DFT results

[DFT-LDA] HgCdSTe (space group P3m1): volume = 28 Å³ per atom
[HSE06 hybrid DFT] ordered Au2Sn0.5Si0.5Bi2 (space group Pm, No. 6): volume = 26 Å³ per atom
[PET-OMAD-S (machine-learned potential)] ferroelectric orthorhombic ZrO2: volume = 11 Å³ per atom; vs experiment: volume 11.28 Å³/atom (diffraction)
[r2SCAN+rVV10] Hf2Nb2CN3 (space group P4mm): volume = 11 Å³ per atom